Q: What does HSE06 give for a N-on-S substitution (N_S) (site 2 of 3) in a sheet of ordered SnS1.2Se0.8 (1/12 substitution) (remark: doubtful)?
A: The E_vac − E_VBM is 6.7 eV.

Task: estimate the HSE06 result for a neutral O vacancy (V_O) (site 4 of 9) in triclinic US2O9 in P-1, #2 (24-atom simulation cell).
Answer: theoretical width of the largest electronic gap close to EF 4.378 eV and theoretical energy gap between occupied and unoccupied states 4.378 eV

Q: What does DD-RSH-CAM give for a neutral Sn-on-Br antisite (Sn_Br) (2-fold site) in hexagonal SnBr2 in P6_3/m, #176 (36-atom simulation cell)?
A: The theoretical energy gap between occupied and unoccupied states is 1.428 eV, the net magnetic moment of the simulation cell (spin only) is 1 Bohr magnetons and the largest local magnetic moment (spin contribution) is 0.224 Bohr magnetons.

Q: What does PBEsol+DMFT give for an Al-on-Mn substitution (Al_Mn) in tetragonal Na2MnSnSe4 in I-4, #82 (1/4 substitution)?
A: The maximum long-time d-shell magnetic moment in the paramagnetic phase is 4.794 Bohr magnetons and the largest instantaneous d-shell magnetic moment is 4.816 Bohr magnetons.

Task: estimate the HISS result for a (010) slab of monoclinic CoMnS3 in P2_1/m, #11 (9.8 Å thick layer).
Answer: magnetic moment per atom 0.7 μB/atom

Task: estimate the HSE12 result for tetragonal LaRhNiSnAs in P4/nmm, #129.
Answer: N(E) within ~0.4 eV of EF 0.393 states/eV per atom

Q: What does RS-DDH give for monoclinic Li2ScSbS4 in P2/m, #10?
A: The theoretical band gap Eg is 1.7 eV.

Q: What does HSE06 give for a neutral Sn vacancy (V_Sn) (site 1 of 4) in monoclinic ordered Sn0.4Si0.6 in Cm, #8 (30-atom simulation cell) (remark: doubtful: a label or description may not fit the structure that was computed)?
A: The N(E) within ~0.4 eV of EF is 0.088 states/eV per atom.

Experiment gives bulk WB2 (P63/mmc) a band gap of 0 eV (metallic, no gap).
Q: What does HISS+SOC give for a (11-20) slab of rhombohedral WB2 in R-3m, #166 (11.7 Å thick layer)?
A: The theoretical band gap Eg is 0.0 eV.

Q: What does PBEsol give for a Si-on-Al substitution (Si_Al) (7-fold site) in orthorhombic SrCu2Al3 in Cmcm, #63 (1/12 substitution)?
A: The N(E) within ~0.4 eV of EF is 0.230 states/eV per atom.

Task: estimate the HISS result for a (11-20) slab of rhombohedral Y2NiZnO6 in R-3, #148 (5.4 Å thick layer).
Answer: theoretical direct gap Eg,dir 2.727 eV

Q: What does r²SCAN give for an Al-on-Si substitution (Al_Si) (site 2 of 2) in tetragonal CaSi3 in I4/mmm, #139 (1/48 substitution)?
A: The a-axis length is 7.221 Å, the cell length c is 11.38 Å, the mean dopant–neighbour distance over the 5 closest atoms is 2.617 Å and the lattice volume change on a per-atom basis is 0.112 %.

Experiment gives undoped CuAlS2 (chalcopyrite, I-42d) a band gap of 3.5 eV.
Q: What does DD-r2SCANH give for a Mo-on-Al substitution (Mo_Al) in chalcopyrite CuAlS2 (1/8 substitution)?
A: The theoretical width of the largest electronic gap close to EF is 1.712 eV, the theoretical energy gap between occupied and unoccupied states is 1.712 eV, the net magnetic moment of the simulation cell (spin only) is 1 Bohr magnetons and the largest local magnetic moment (spin contribution) is 0.698 Bohr magnetons.

Task: estimate the r2SCAN+D4 result for rock salt CaPo.
Answer: V/N 35 Å3/atom

Task: estimate the HSE06 result for a Zr-on-Ca substitution (Zr_Ca) in rhombohedral Ca2RuZn3 in R-3m, #166 (1/8 substitution).
Answer: N(E) within ~0.4 eV of EF 0.436 states/eV per atom

Task: estimate the PET-OMAD-S (machine-learned potential) result for a (001) slab of β-Mn-type Mo3Al2C (3.4 Å thick layer).
Answer: surface energy σ 2.7 J m⁻²